PBEsol run on beta-Sn3N4 (P63/m), -2% uniaxial strain along [0001] finished: volume = 16.4 Å³ per atom
PET-OMat-S (machine-learned potential) run on Ga (Cmce), +1% uniaxial strain along [010] finished: volume = 20.3 Å³ per atom [measured: unstrained Ga (Cmce): volume 19.47 Å³/atom (diffraction)]
SevenNet-0 (machine-learned potential) run on ordered Sn₀.₅GeSi₁.₅N₄ (Pm, No. 6) finished: volume = 12.3 Å³ per atom
PET-MAD-S 1.6 (machine-learned potential) run on polar orthorhombic hafnia (Pca2₁, No. 29), ε_biax = -2% in the (001) plane finished: volume = 10.8 Å³ per atom [measured: unstrained HfO2 (P21/c): volume 11.53 Å³/atom (diffraction)]
PBE run on wurtzite GaSb (P63mc) finished: volume = 30.0 Å³ per atom
EAM (force field) run on intermetallic Fe₅Co₂PdNi₂ (P4/mmm, No. 123), 4 GPa finished: volume = 11.5 Å³ per atom
RPBE+D3 run on ordered InSb₀.₂₅As₀.₇₅ (P3m1, No. 156) finished: volume = 31.0 Å³ per atom
PET-OMat-S (machine-learned potential) run on cobalt nickel silicide CoNiSi₂ (Pmm2, No. 25) finished: volume = 11.4 Å³ per atom
PBE+D3(BJ) run on intermetallic AlSn (Pm3̄m, No. 221) finished: volume = 21.7 Å³ per atom
PET-OMAD-S (machine-learned potential) run on ordered Hf₀.₅Zr₀.₅O₂ (P2₁, No. 4), ε_biax = +0.8% in the (100) plane finished: volume = 11.6 Å³ per atom
PBE run on stannite Cu2HgSiTe4 (I-42m), +1.5% uniaxial strain along [110] finished: volume = 29.1 Å³ per atom
SevenNet-l3i5 (machine-learned potential) run on Ag₃Bi₂SbSe₆ (P3̄m1, No. 164) finished: volume = 25.0 Å³ per atom
PBEsol run on Ga3PAsSb (P3m1) finished: volume = 23.7 Å³ per atom
PET-OMat-S (machine-learned potential) run on ordered Sn₃P₀.₅As₁.₅ (R3̄m, No. 166) finished: volume = 30.8 Å³ per atom
PET-MAD-S 1.6 (machine-learned potential) run on BaAlS₂F (P4/mmm, No. 123) finished: volume = 19.0 Å³ per atom
PET-MAD-S 1.6 (machine-learned potential) run on barium zirconium titanium oxide Ba₃ZrTi₂O₉ (Pmm2, No. 25), 8 GPa finished: volume = 13.0 Å³ per atom
PBEsol run on ordered Hf₀.₂₅Zr₀.₅Ti₀.₂₅O₂ (C222, No. 21), ε_biax = +2% in the (001) plane finished: volume = 13.6 Å³ per atom
GFN1-xTB (tight binding) run on nickel disilicide (I4/mmm, No. 139) (remark: doubtful: it relaxed to a cell whose proportions differ from the given one's by over 8%) finished: volume = 15.3 Å³ per atom [measured: NiSi2 (Fm-3m): volume 13.17 Å³/atom (diffraction)]
MACE-MPA-0 (machine-learned potential) run on rock salt yttrium antimonide finished: volume = 30.1 Å³ per atom [measured: volume 29.28 Å³/atom (diffraction)]
PBE+D3(BJ) run on SnPtS₂Se₂ (Pm, No. 6), +2.4% uniaxial deformation along [010] finished: volume = 21.4 Å³ per atom
GFN1-xTB (tight binding) run on SC16 copper(I) bromide, 4 GPa finished: volume = 20.6 Å³ per atom [measured: CuBr (F-43m) at ambient pressure: volume 23.09 Å³/atom (diffraction)]
PET-MAD-S 1.6 (machine-learned potential) run on rhombohedral perovskite LAO, ε_biax = +1% in the (0001) plane finished: volume = 11.0 Å³ per atom [measured: unstrained LaAlO3 (R-3c): volume 11.05 Å³/atom (diffraction)]
PET-OMAD-S (machine-learned potential) run on LuSiGeNbO8 (I-4m2), at 2 GPa finished: volume = 11.2 Å³ per atom
PBEsol run on intermetallic ZrTaPtZn (P4mm, No. 99) finished: volume = 17.0 Å³ per atom